DFT results

quartz-type boron orthophosphate [P3121, No. 152] / DFT (r2SCAN) / atomic volume 9.6 Å^3/atom [experiment: volume 9.48 Å³/atom (diffraction)]
SnPtS4 [P-3m1], +0.75% biaxial strain in the (0001) plane / PBE+D3(BJ) / atomic volume 20.1 Å^3/atom